SnGe2 (C2/m) | PET-OMAD-S (machine-learned potential) | formation energy from the elements 0.0 eV per atom
zinc-blende CdTe (F-43m), neutral Te vacancy, 32-atom cell, Te-rich | GGA-PBE (remark: doubtful) | ΔE_f 2.4 eV
GeSn3Si2N8 (Pm) | GGA-PBE (remark: doubtful) | m_h* (harmonic average over directions) 2.447 m₀
IrCoCuAl3 (P4mm), Co(Al)[0] (next to 6 Al, 4 Co and 4 Ir), 24-atom supercell, elemental reference states | MACE-MPA-0 (machine-learned potential) | ΔE_f 1.7 eV
Cd4ZnTe5 (Imm2), (100) surface, 4.6 Å film | PET-MAD-S 1.6 (machine-learned potential) | surface energy σ 0.2 J m-2
Ga2SbAs (P3m1), V(Sb)[0] (site 1 of 3), 36-atom supercell, elemental reference states | WC (remark: doubtful: it includes the strain energy of another functional's geometry) | ΔE_f 2.6 eV
LaSc2S4I (P4/mmm), V(Sc)[0], simulation box of 32 atoms | r²SCAN | theoretical largest E_g near the Fermi energy 1.539 eV | theoretical gap between the highest occupied and lowest unoccupied levels 0.000 eV
Si2GeC (P-4m2) | GGA-PBE | B_0 114 GPa
Hf4TiCN4 (Cm) | GGA-PBEsol | electronic density of states near the Fermi level (within about 0.4 eV) 0.285 states/eV per atom
AuCuO (Cmme), Cu(i)[0], simulation box of 24 atoms | PBEsol+U (remark: doubtful) | total spin magnetic moment of the cell 0.000 Bohr magnetons | highest spin magnetic moment among all atomic sites 0.000 Bohr magnetons
Zn2Zr4NiPdIn2 (Amm2) | GGA-PBE | volumetric mass density 7.772 g/cc | mean nearest-neighbor separation 2.679 Å | cell parameter a 3.469 Å | b 10.46 Å | c 10.49 Å | mean bond length at the Ni site for 9-fold coordination 2.734 Å
LaSbTe(100) (P4/nmm), d_slab = 10.9 Å | GGA-PBEsol | electronic density of states near the Fermi level (within about 0.2 eV) 0.445 states/eV per atom
ReSTe(001) (F-43m), d_slab = 10.0 Å | SevenNet-l3i5+D3(BJ) (machine-learned potential) | surface energy σ 0.8 J m-2
TaNb2N3 (P-6m2), O(N) (next to 6 Nb), 3.7% O doping | r²SCAN | cell parameter a 2.946 Å | c 8.649 Å | average nearest-neighbor distance at the 6-coordinate dopant site 2.251 Å | atomic volume change ΔΩ/Ω_0 0.046 %
HfRh3 (Pm-3m), Ta(Hf), site fraction 1/8 | r²SCAN | cell parameter a 3.909 Å | average nearest-neighbor distance at the 12-coordinate dopant site 2.733 Å | atomic volume change ΔΩ/Ω_0 -0.535 %
KNaAlGaTe4 (I222) | GGA-PBEsol (remark: doubtful) | mean electronic dielectric constant ε_∞ 8.145 | isotropically averaged refractive index n(λ → ∞) 2.854
AlIn2Ga9N12 (P31m) | GGA-PBEsol | atomic volume 12 Å3/atom
GaAlO3 (R3m), 2D slab, 2-layer-thick film | DFT-LDA (remark: doubtful) | vacuum work function 8.9 eV
MnFeNi2 (P4/mmm) | SevenNet-l3i5 (machine-learned potential) | C44 110.5 GPa | ν_H 0.322
Co2Ni2Cu3Pd (Pmm2) | EAM (force field) | atomic volume 12 Å3/atom
LiZnP (F-43m) | r²SCAN | atomic volume 15 Å3/atom; vs experimental value: volume = 16.08 Å³/atom (diffraction)
NbW2MoS8 (P-6m2) | r²SCAN | electronic density of states near the Fermi level (within about 0.4 eV) 0.181 states/eV per atom
K5SrCaP3 (I-4m2) | PBEsol+D3(BJ) (remark: doubtful: it includes the strain energy of another functional's geometry) | formation energy from the elements -0.5 eV per atom
Si7C (P-1), N(C), site fraction 1/4 | WC | electronic density of states near the Fermi level (within about 0.4 eV) 0.132 states/eV per atom
Y2Sc2AlIn3N8 (P2) | PET-OMAD-S (machine-learned potential) | formation energy from the elements -1.0 eV per atom
Ta2NbN3 (R32), vanadium replacing Ta, site fraction 1/8 | r²SCAN | substitutional energy 0.3 eV
rutile tin(IV) oxide (P4_2/mnm) | HSE | theoretical bandgap 2.8 eV; vs experimental value: band gap = 3.8 eV (rutile, powder, UV-vis-NIR diffuse reflectance)
HfN (P63/mmc), (10-10) surface, 5.4 Å film | GGA-PBEsol | mean nearest-neighbor separation 2.164 Å | slab thickness d between the centres of the outermost atoms 3.994 Å | smallest interatomic separation 2.145 Å
Ti3TaNbRu5 (Pm) | MACE-MPA-0 (machine-learned potential) | v_t (polycrystal) 2.313 km/s | Θ_D (elastic) 314.8 K
In3P2Sb(010) (Imm2), d_slab = 12.9 Å | r²SCAN | surface energy σ 0.7 J m-2
IrPtSi2 (P2_1/m), Si(Ir)[0], simulation box of 32 atoms | GGA-PBEsol | average nearest-neighbor outward relaxation at the defect site -0.006 Å | maximum host-atom displacement 0.222 Å
Ta4C3 (R3m), Cl substituting for C (site 1 of 3), 1 in 12 | GGA-PBE | substitutional energy 4.4 eV